{"compound": "tetragonal V3PdHg8", "space_group": "P4/mmm", "method": "GGA-PBEsol", "spin polarisation in the vicinity of the Fermi level [%]": 32.27, "highest spin magnetic moment among all atomic sites [Bohr magnetons]": 2.604}
{"compound": "cubic SrRuO3", "method": "WC", "spin polarisation in the vicinity of the Fermi level [%]": 9.06}
{"compound": "cubic Ni7Ru", "space_group": "Fm-3m", "method": "revPBE", "spin polarisation in the vicinity of the Fermi level [%]": -45.26, "highest spin magnetic moment among all atomic sites [Bohr magnetons]": 0.781}
{"compound": "tetragonal MoVN2", "space_group": "P4/mmm", "method": "GGA-PBEsol", "remark": "doubtful", "spin polarisation in the vicinity of the Fermi level [%]": 8.37, "highest spin magnetic moment among all atomic sites [Bohr magnetons]": 0.271}
{"compound": "rhombohedral Bi2RuFeO6", "space_group": "R3", "method": "GGA-PBE", "spin polarisation in the vicinity of the Fermi level [%]": 32.77, "highest spin magnetic moment among all atomic sites [Bohr magnetons]": 3.598}
{"compound": "cubic BaRuO3", "method": "DFT-LDA", "spin polarisation in the vicinity of the Fermi level [%]": 0.72}
{"compound": "cubic MnGe", "space_group": "P213", "system": "-0.75% biaxial strain parallel to (001)", "method": "GGA-PBEsol", "spin polarisation in the vicinity of the Fermi level [%]": 6.75, "highest spin magnetic moment among all atomic sites [Bohr magnetons]": 1.943, "elastic strain energy [meV atom⁻¹]": 1.772, "average in-plane stress (tensile positive) [GPa]": -2.420, "expt.": "MnGe (P213): ordered moment = 1.81 μB (for Mn, in a model of a helix of constant moment, at 1.8 K, by neutron diffraction, on a powder)"}
{"compound": "trigonal Cu2CdSnO4", "space_group": "P-3m1", "system": "-3% uniaxial deformation along [1-100]", "method": "GGA-PBEsol", "spin polarisation in the vicinity of the Fermi level [%]": -33.76, "highest spin magnetic moment among all atomic sites [Bohr magnetons]": 0.174, "elastic strain energy [meV atom⁻¹]": 3.827, "uniaxial normal stress (compression negative) [GPa]": -2.614}
{"compound": "hexagonal TeMoN2Br2", "space_group": "P-6m2", "method": "GGA-PBE", "spin polarisation in the vicinity of the Fermi level [%]": -2.66}
{"compound": "PtNiCo3", "space_group": "P3m1", "system": "on the lattice of PtNiAl3", "method": "GGA-PBEsol", "spin polarisation in the vicinity of the Fermi level [%]": -81.17, "highest spin magnetic moment among all atomic sites [Bohr magnetons]": 1.958}
{"compound": "tetragonal Bi2MnAlO6", "space_group": "P4/mmm", "method": "GGA-PBE", "spin polarisation in the vicinity of the Fermi level [%]": -26.61}
{"compound": "hexagonal SmCo2Al3", "space_group": "P6/mmm", "system": "+1.5% biaxial strain parallel to (0001)", "method": "r²SCAN", "spin polarisation in the vicinity of the Fermi level [%]": 24.51, "highest spin magnetic moment among all atomic sites [Bohr magnetons]": 5.304}
{"compound": "tetragonal Co4FePt3", "space_group": "I4/mmm", "method": "AM05", "remark": "doubtful", "spin polarisation in the vicinity of the Fermi level [%]": -70.69}
{"compound": "FeCoMnNi", "space_group": "Pmmm", "system": "on the lattice of FeCoPtNi", "method": "GGA-PBEsol", "remark": "doubtful", "spin polarisation in the vicinity of the Fermi level [%]": -19.70, "highest spin magnetic moment among all atomic sites [Bohr magnetons]": 2.899}
{"compound": "orthorhombic Ni3Fe5", "space_group": "Cmm2", "system": "under 12 GPa pressure", "method": "GGA-PBEsol", "spin polarisation in the vicinity of the Fermi level [%]": 2.89, "highest spin magnetic moment among all atomic sites [Bohr magnetons]": 2.365}
{"compound": "tetragonal Co4BC", "space_group": "I422", "method": "GGA-PBEsol", "spin polarisation in the vicinity of the Fermi level [%]": -55.86, "highest spin magnetic moment among all atomic sites [Bohr magnetons]": 1.023}
{"compound": "tetragonal Ba2RuSnO6", "space_group": "P4/mmm", "method": "GGA-PBE", "remark": "doubtful", "spin polarisation in the vicinity of the Fermi level [%]": 2.54, "highest spin magnetic moment among all atomic sites [Bohr magnetons]": 1.107}
{"compound": "Ni4FePt3", "space_group": "I4/mmm", "method": "r²SCAN", "remark": "doubtful", "spin polarisation in the vicinity of the Fermi level [%]": -47.63}
{"compound": "MnGa2SnO6", "space_group": "P-6m2", "method": "GGA-PBEsol", "remark": "doubtful", "spin polarisation in the vicinity of the Fermi level [%]": -6.91}
{"compound": "hexagonal PrZn5", "space_group": "P6/mmm", "method": "GGA-PBE", "spin polarisation in the vicinity of the Fermi level [%]": 66.65, "highest spin magnetic moment among all atomic sites [Bohr magnetons]": 2.070}
{"compound": "MnCrS2Br2", "system": "isolated sheet", "method": "GGA-PBEsol", "remark": "doubtful", "spin polarisation in the vicinity of the Fermi level [%]": 41.10}
{"compound": "Nb3Fe3Ga2C2", "space_group": "P-4m2", "system": "on the lattice of Cr3Fe3Ga2C2", "method": "GGA-PBE", "remark": "doubtful", "spin polarisation in the vicinity of the Fermi level [%]": -8.11, "highest spin magnetic moment among all atomic sites [Bohr magnetons]": 1.291}
{"compound": "rhombohedral PdNi5", "space_group": "R32", "system": "FM ordering", "method": "GGA-PBE", "spin polarisation in the vicinity of the Fermi level [%]": -70.82, "highest spin magnetic moment among all atomic sites [Bohr magnetons]": 0.700}
{"compound": "trigonal Ba2SiVS6", "space_group": "P-3m1", "system": "at the lattice parameters of Ba2TiVS6", "method": "GGA-PBE", "remark": "doubtful", "spin polarisation in the vicinity of the Fermi level [%]": 97.71, "highest spin magnetic moment among all atomic sites [Bohr magnetons]": 1.062}
{"compound": "Fe2Ni3Ag3", "space_group": "P4mm", "method": "GGA-PBEsol", "remark": "doubtful", "spin polarisation in the vicinity of the Fermi level [%]": -76.68}
{"compound": "cubic TaFe2", "space_group": "Fd-3m", "method": "GGA-PBEsol", "remark": "doubtful", "spin polarisation in the vicinity of the Fermi level [%]": -13.99}
{"compound": "hexagonal IrRh2Co9", "space_group": "P-62m", "system": "+0.75% biaxial strain parallel to (0001)", "method": "GGA-PBEsol", "spin polarisation in the vicinity of the Fermi level [%]": -29.53, "highest spin magnetic moment among all atomic sites [Bohr magnetons]": 1.781}
{"compound": "CoBiSbTe4", "system": "isolated sheet", "method": "GGA-PBE", "spin polarisation in the vicinity of the Fermi level [%]": 73.50, "highest spin magnetic moment among all atomic sites [Bohr magnetons]": 0.869}
{"compound": "monoclinic CoZnO2", "space_group": "Cm", "system": "-3% biaxial strain parallel to (001)", "method": "GGA-PBEsol", "spin polarisation in the vicinity of the Fermi level [%]": -87.66, "highest spin magnetic moment among all atomic sites [Bohr magnetons]": 2.492, "elastic strain energy [meV atom⁻¹]": 7.831, "average in-plane stress (tensile positive) [GPa]": -3.775}
{"compound": "Cr2PAs", "space_group": "Pmn21", "system": "+2% uniaxial strain along [010]", "method": "GGA-PBE", "spin polarisation in the vicinity of the Fermi level [%]": 36.71, "highest spin magnetic moment among all atomic sites [Bohr magnetons]": 0.964, "uniaxial normal stress (compression negative) [GPa]": 3.325}
{"compound": "hexagonal Li2Fe3TeO8", "space_group": "P63mc", "system": "+0.75% biaxial strain parallel to (0001)", "method": "GGA-PBE", "spin polarisation in the vicinity of the Fermi level [%]": -37.54, "highest spin magnetic moment among all atomic sites [Bohr magnetons]": 3.800, "elastic strain energy [meV atom⁻¹]": 0.392, "average in-plane stress (tensile positive) [GPa]": 1.394}
{"compound": "tetragonal SrMnSi2", "space_group": "I4/mmm", "system": "under 4 GPa pressure", "method": "GGA-PBE", "spin polarisation in the vicinity of the Fermi level [%]": -29.96, "highest spin magnetic moment among all atomic sites [Bohr magnetons]": 2.111}